{"formula": "ordered GeSe0.5Te0.5", "sg": "Pmc21, #26", "case": "ultrathin sheet, layer number N = 1", "xc": "DFT-LDA", "conduction band minimum below the vacuum level [eV]": 3.71}
{"formula": "rhombohedral Bi2Se3", "sg": "R-3m", "case": "Cl substituting for Se (6-fold site), 1 in 21", "xc": "DFT-LDA", "remark": "doubtful: it includes the strain energy of another functional's geometry", "ΔE_sub [eV]": -0.49}
{"formula": "LaFeIrSi2 (100) surface", "sg": "I-4m2, #119", "case": "6.1 Å thick film", "xc": "r2SCAN meta-GGA", "electronic DOS in a window of about ±0.2 eV centered on the Fermi energy [states/eV per atom]": 0.518, "electron spin polarization in an energy window around EF [%]": 9.38, "largest local spin magnetic moment μ_spin [μB]": 2.627}
{"formula": "Au8Cu", "sg": "I4/mmm", "case": "(001) surface, 5.9 Å film", "xc": "r2SCAN+D3(BJ)", "remark": "doubtful", "electronic DOS in a window of about ±0.2 eV centered on the Fermi energy [states/eV per atom]": 0.354}
{"formula": "BaTiP2", "sg": "P4/nmm, #129", "xc": "DFT (PBEsol)", "cell volume per atom [A^3/atom]": 24.5}
{"formula": "RbTmO2", "sg": "R-3m, #166", "xc": "DFT (PBEsol)", "total magnetic moment per atom [Bohr magnetons per atom]": 0.50}
{"formula": "Ga5NAs4", "sg": "Imm2, #44", "xc": "PET-OMAD-S (machine-learned potential)", "E_form [eV/atom]": -0.25}
{"formula": "LaZnSi", "sg": "P63/mmc, #194", "case": "point defect V_La⁰ (site 2 of 2), periodic cell with 36 atoms", "xc": "r2SCAN+SOC", "electronic DOS in a window of about ±0.4 eV centered on the Fermi energy [states/eV per atom]": 0.519}
{"formula": "LaN2", "sg": "C2/c, #15", "xc": "r2SCAN meta-GGA", "unit-cell parameter a [Å]": 6.741, "lattice parameter b [Å]": 4.124, "cell parameter along the c axis [Å]": 6.505, "density [g/cm3]": 6.299, "average nearest-neighbor distance [Å]": 1.656, "lattice parameter β (conventional cell) [°]": 103.3}
{"formula": "ZrMoSe3Te", "sg": "P3m1", "case": "S substituting for Se (site 3 of 3), 1 in 12", "xc": "HISS", "electronic DOS in a window of about ±0.4 eV centered on the Fermi energy [states/eV per atom]": 0.225}
{"formula": "Ag2PO4", "sg": "Fddd, #70", "case": "point defect As_P, 1/6 substitution", "xc": "DFT-LDA", "remark": "doubtful: it includes the strain energy of another functional's geometry", "ΔE_sub [eV]": 4.25}
{"formula": "CaAg2Zn2", "sg": "I4/mmm, #139", "xc": "DFT (PBEsol)", "lowest zone-centre optic mode frequency (negative when imaginary) [1/cm]": 89.27}
{"formula": "Cu2MnGeS4", "sg": "Pmn21, #31", "case": "point defect V_S⁰ (site 3 of 3), periodic cell with 32 atoms", "xc": "r2SCAN meta-GGA", "net μ_spin per cell [μB]": 20, "largest local spin magnetic moment μ_spin [μB]": 4.350}
{"formula": "MgSn5Te6", "sg": "C2/m, #12", "xc": "PET-OMAD-S (machine-learned potential)", "bulk modulus K [GPa]": 39}
{"formula": "Ru5Pt4", "sg": "I4/mmm, #139", "xc": "DFT (PBEsol)", "bulk modulus K [GPa]": 317}
{"formula": "Y3Pt2AuZn3", "sg": "P31m, #157", "case": "point defect Ni_Pt, 1/6 substitution", "xc": "AM05", "remark": "doubtful: it includes the strain energy of another functional's geometry", "ΔE_sub [eV]": 1.58}
{"formula": "Pt2Pd7", "sg": "P-62m, #189", "case": "point defect Pd_Pt⁰, periodic cell with 27 atoms", "xc": "r2SCAN+SOC", "electronic DOS in a window of about ±0.4 eV centered on the Fermi energy [states/eV per atom]": 1.604}
{"formula": "AgCu9", "sg": "C2/m", "case": "(100) surface, 4.0 Å film", "xc": "r2SCAN meta-GGA", "electron work function [eV]": 4.29}
{"formula": "MgCd3SSe3", "sg": "Cm, #8", "xc": "DFT (PBEsol)", "harmonic average of the effective mass of holes over crystal directions [m_0]": 0.287, "Voigt–Reuss–Hill shear modulus [GPa]": 15.20, "Hill Young's modulus EH [GPa]": 41.59, "Poisson's ratio (Voigt–Reuss–Hill average)": 0.368, "polycrystalline longitudinal elastic wave velocity vl [km/s]": 3.856}
{"formula": "Hf2ZrSe2Te4", "sg": "P3m1", "case": "neutral Se-on-Zr antisite, 36-atom cell", "xc": "r2SCAN meta-GGA", "electronic DOS in a window of about ±0.4 eV centered on the Fermi energy [states/eV per atom]": 0.168}
{"formula": "Pt9AlSn2", "sg": "P4/mmm, #123", "case": "point defect Zn_Pt (site 3 of 4), 1/36 substitution", "xc": "r2SCAN+rVV10", "remark": "doubtful: it includes the strain energy of another functional's geometry", "ΔE_sub [eV]": -0.05}
{"formula": "Cs2V5O13", "sg": "I4mm, #107", "case": "point defect S_O (site 4 of 4), 1/26 substitution", "xc": "r2SCAN+D3(BJ)", "net μ_spin per cell [μB]": 2, "largest local spin magnetic moment μ_spin [μB]": 0.640}
{"formula": "Zr4InC2Se", "sg": "P-6m2, #187", "case": "point defect V_Zr⁰ (site 2 of 2), 32-atom cell, μi = μi(pure element)", "xc": "r2SCAN+SOC", "E_f [eV]": 5.36}
{"formula": "Nb2SnO6", "sg": "C2/m, #12", "xc": "SevenNet-l3i5 (machine-learned potential)", "cell volume per atom [A^3/atom]": 14.9, "experiment": "Nb2SnO6 (C2/c): volume = 12.87 Å³/atom (diffraction)"}